Calculated properties

When silver tantalate in Pm-3m is calculated with LDA (VWN), the hole mass (harmonic mean over directions) is 1.644 m_e.

When Mg₅ZnSe₃Te₃ in P3m1 is calculated with PET-MAD-S 1.6 (machine-learned potential), the energy of formation is -1.17 eV/atom.

When IrRu in P-3m1 is calculated with SevenNet-l3i5 (machine-learned potential), the volume is 14.2 Å³/atom.

We ran HSE06 on Sr₂CoZnO₂Se₂ in P3m1 and found that its theoretical band gap is 2.72 eV.

We ran r²SCAN on indium orthovanadate-V (-1% (100) biaxial strain) and found that its volume is 10.9 Å³/atom. Experiment gives unstrained InVO4 (Cmcm) a volume of 13.53 Å³/atom (diffraction).

When In₂GaP₂As in Immm (external pressure of 15 GPa) is calculated with WC, the density of states within about 0.2 eV of the Fermi level is 0.460 states/eV per atom.

When gold trichloride in P2₁/c (+2.25% (001) biaxial strain) is calculated with LDA, the volume is 24.0 Å³/atom. Experimentally, unstrained AuCl3 (P21/c) has a volume of 26.81 Å³/atom (diffraction).

When Tl₂LiAgBr₂Cl₂ in Pmm2 is calculated with PBEsol, the volume is 27.0 Å³/atom.